Computed values

At the DFT-r2SCAN level, ZnCdSSe in Pmc21 shows an average ε_∞ of 5.879 and a mean long-wavelength refractive index of 2.425. According to DFT-r2SCAN, cubic double perovskite Sr2AlTaO6 has an average ε_∞ of 4.016, a mean long-wavelength refractive index of 2.004 and a double refraction (n_e − n_o) of 0.000. According to DFT-PBEsol, chalcopyrite-type ZnGeP2 (remark: doubtful) has an average ε_∞ of 12.28 and a mean long-wavelength refractive index of 3.505. As measured, it has an electronic permittivity of 10.07 (chalcopyrite) and a refractive index of 3.14 (at 2300 nm). According to DFT-r2SCAN, Cs4Ag2PAs in Amm2 (remark: doubtful) has an average ε_∞ of 6.106 and a mean long-wavelength refractive index of 2.471. According to DFT-PBEsol, Ca4TaSbN6 in C2 (remark: doubtful) has an average ε_∞ of 6.249 and a mean long-wavelength refractive index of 2.500. At the DFT-PBEsol level, TeSeO4 in C2221 shows an average ε_∞ of 5.757 and a mean long-wavelength refractive index of 2.399. At the DFT-PBEsol level, Pt4I5Br3 in P1 (remark: doubtful) shows an average ε_∞ of 10.43 and a mean long-wavelength refractive index of 3.229. At the GAM level, Si3Ge3N8 in Cc shows an average ε_∞ of 4.462 and a mean long-wavelength refractive index of 2.112. At the DFT-PBEsol level, HgAlSI in P3m1 (remark: doubtful: differences from other cells or methods may come from unequal k-meshes, smearings or other settings) shows an average ε_∞ of 6.072. At the N12 level, MgCd2STe2 in P3m1 (remark: doubtful) shows an average ε_∞ of 6.988 and a mean long-wavelength refractive index of 2.643. According to DFT-r2SCAN, RbKAuSb in Ama2 has an average ε_∞ of 6.580 and a mean long-wavelength refractive index of 2.565. At the DFT-PBEsol level, Cs2Be2Br3Cl3 in P1 shows an average ε_∞ of 2.789 and a mean long-wavelength refractive index of 1.670. At the HLE16 level, ordered Mg0.75Zn0.25Se in P-43m shows an average ε_∞ of 3.976, a mean long-wavelength refractive index of 1.994 and a double refraction (n_e − n_o) of 0.000. According to DFT-PBEsol, LaLuCu2O2Se2 in P4mm (+2% biaxial strain in the (100) plane, other dimensions held) (remark: doubtful) has an average ε_∞ of 8.652 and a mean long-wavelength refractive index of 2.941. According to DFT-PBEsol, AuInS2 in R-3m (remark: doubtful) has an average ε_∞ of 7.838 and a mean long-wavelength refractive index of 2.800. According to DFT-r2SCAN, AuPO4 in C2/c has an average ε_∞ of 3.867 and a mean long-wavelength refractive index of 1.966. According to DFT-PBEsol, NaLiMgSe2 in I-4m2 has an average ε_∞ of 4.740, a mean long-wavelength refractive index of 2.177 and a double refraction (n_e − n_o) of -0.023. At the DFT-PBEsol level, NaBiTi2O6 in Imm2 shows an average ε_∞ of 7.299 and a mean long-wavelength refractive index of 2.702. Experiment gives NaBiTi2O6 (alloy, R3c) a refractive index of 2.321 (film, transmission fringes). According to N12, ThTlInF6 in P-6 has an average ε_∞ of 3.243 and a mean long-wavelength refractive index of 1.801. According to DFT-PBEsol, Tl2Se5 in I4/m (remark: doubtful) has an average ε_∞ of 15.48 and a mean long-wavelength refractive index of 3.935. According to DFT-PBEsol, PbLaNaSeTe2 in Cmcm (remark: doubtful) has an average ε_∞ of 12.29 and a mean long-wavelength refractive index of 3.506. According to DFT-r2SCAN, Sc2InGaN4 in Amm2 has an average ε_∞ of 6.226 and a mean long-wavelength refractive index of 2.495. At the r2SCAN+D3(BJ)-ATM level, CsAuF4 in Immm shows an average ε_∞ of 2.545 and a mean long-wavelength refractive index of 1.595. According to EV93, MgBeHg2Te4 in I-42m (remark: doubtful) has an average ε_∞ of 8.991 and a mean long-wavelength refractive index of 2.998. According to DFT-PBEsol, BaSr3H4As4 in Imm2 (remark: doubtful) has an average ε_∞ of 6.989 and a mean long-wavelength refractive index of 2.644. At the r2SCAN+D3(BJ)-ATM level, NaRbBi2Te4 in C2 shows an average ε_∞ of 8.215 and a mean long-wavelength refractive index of 2.866. At the DFT-PBEsol level, Sc2CuAgSn2S6 in Cm (remark: doubtful) shows an average ε_∞ of 12.38 and a mean long-wavelength refractive index of 3.518. According to DFT-PBEsol, Pb3Ge3S2Se2Te2 in Cm (remark: doubtful) has an average ε_∞ of 24.25 and a mean long-wavelength refractive index of 4.924. At the DFT-PBEsol level, Rb2KTcO4 in I-4 (at 5 GPa) (remark: doubtful) shows an average ε_∞ of 3.643 and a mean long-wavelength refractive index of 1.909. At the r2SCAN+D3(BJ) level, Li3PSe4 in Pmn21 (at 6 GPa) shows an average ε_∞ of 5.102 and a mean long-wavelength refractive index of 2.259. According to DFT-PBEsol, K3Au3H4F2 in Cm has an average ε_∞ of 3.422 and a mean long-wavelength refractive index of 1.850. At the DFT-r2SCAN level, CsRbLiAlH6 in P3m1 shows an average ε_∞ of 3.044, a mean long-wavelength refractive index of 1.745 and a double refraction (n_e − n_o) of 0.011.